First-principles data

[hybrid DFT (HSE06)] Sn₅Ge₃O₈ [I4mm]: theoretical band gap = 1.07 eV
[TM] Al₂SiSe [R3̄m]: volume = 17.9 Å³ per atom
[PBEsol+SOC] CsCl-type MnPd, biaxially strained by +2.4% in the (001) plane, cell otherwise fixed (remark: not the ground state): density of states within about 0.2 eV of the Fermi level = 0.553 states/eV per atom, largest spin moment on one atom = 3.928 μB, largest orbital moment on one atom, in size = 0.026 μB; vs experimental value: unstrained MnPd (P4/mmm): ordered moment 4.4 μB (for Mn, neutron diffraction)
[MS-B86bl] Sc2Au2Cd3 [R-3m]: density of states within about 0.2 eV of the Fermi level = 0.416 states/eV per atom
[DFT (r2SCAN)] cesium indium iodide Cs₂InI₅ [P4/mmm] (remark: doubtful): hole mass (harmonic mean over directions) = 0.907 m_e
[PET-OMAD-S (machine-learned potential)] B1 YN, -1% uniaxial strain parallel to [001]: volume = 14.2 Å³ per atom; vs experimental value: unstrained YN (Fm-3m): volume 14.65 Å³/atom (diffraction)
[HSE06+D3] As₂Se₃ [C2/m], +2% [010] uniaxial strain, lateral dimensions fixed: mean distance to the nearest neighbour = 2.461 Å, shortest distance from Se to its first shell of neighbours = 2.399 Å, longest distance from Se to its first shell of neighbours = 2.855 Å
[DFT (LDA)] SrAu₂SiS₄ [I222]: theoretical smallest direct gap = 1.972 eV
[DFT (r2SCAN)] barium lead ruthenium oxide BaPbRu₂O₆ [P3m1]: formation energy = -1.57 eV per atom
[r²SCAN+rVV10] ScGeSbSe₄ [R3m], biaxial ε_∥ = +1.6%, (0001) plane: strain normal to the (0001) plane = -1.722 %
[WC] AgCu₄NiSn₂ intermetallic [Pm], biaxial ε_∥ = -1%, (010) plane: volume = 14.4 Å³ per atom
[DFT (r2SCAN)] strontium calcium thallium oxide SrCa₂Tl₄O₉ [R32]: formation energy = -1.62 eV per atom